ZrSnS4 (space group P-3m1)
functional: PBE+D3(BJ)
lowest optical phonon at the zone centre (negative if imaginary): 28.52 cm⁻¹
mean electronic relative permittivity: 8.923
long-wavelength refractive index (mean over directions): 2.987

trigonal Ga3Te2S (space group P-3m1, no. 164)
functional: SevenNet-l3i5 (machine-learned potential)
lowest optical phonon at the zone centre (negative if imaginary): 53.27 cm⁻¹

zinc-blende gallium monoarsenide, +4.5% [110] uniaxial strain
functional: bond-order (force field)
lowest optical phonon at the zone centre (negative if imaginary): 297.1 cm⁻¹

trigonal ZrMoN2 (space group P-3m1, no. 164)
functional: SevenNet-l3i5 (machine-learned potential)
lowest optical phonon at the zone centre (negative if imaginary): 83.33 cm⁻¹

NiHg4 (space group Im-3m), at 4.5 GPa
functional: r2SCAN meta-GGA
lowest optical phonon at the zone centre (negative if imaginary): 31.33 cm⁻¹

wurtzite carborundum
functional: GGA-PBEsol
lowest optical phonon at the zone centre (negative if imaginary): 253.4 cm⁻¹
mean electronic relative permittivity: 7.128
expt.: electronic permittivity = 6.84 (along c, long-wavelength limit of Cauchy fit to measured indices)

trigonal In2AlN3 (space group P-3m1, no. 164)
functional: vdW-DF-cx
lowest optical phonon at the zone centre (negative if imaginary): 114.1 cm⁻¹

tetragonal Y2Sc4AlN7 (space group I4mm, no. 107)
functional: PET-OMAD-S+D3(BJ) (machine-learned potential)
lowest optical phonon at the zone centre (negative if imaginary): -205.7 cm⁻¹

tetragonal HfTiN2 (space group P4/mmm, no. 123), (001) in-plane biaxial strain of -1.5%
functional: PET-OMat-S (machine-learned potential)
lowest optical phonon at the zone centre (negative if imaginary): 193.9 cm⁻¹

orthorhombic Al3PAs2 (space group Imm2, no. 44)
functional: PET-OMat-S (machine-learned potential)
lowest optical phonon at the zone centre (negative if imaginary): 94.06 cm⁻¹

monoclinic Sr2Ge2As3Cl3 (space group Cm, no. 8)
functional: MACE-MPA-0 (machine-learned potential)
remark: doubtful: it relaxed to a cell whose proportions differ from the given one's by over 8%
lowest optical phonon at the zone centre (negative if imaginary): 39.56 cm⁻¹

HfZr3S8 (space group P-4m2)
functional: SevenNet-0 (machine-learned potential)
lowest optical phonon at the zone centre (negative if imaginary): 26.22 cm⁻¹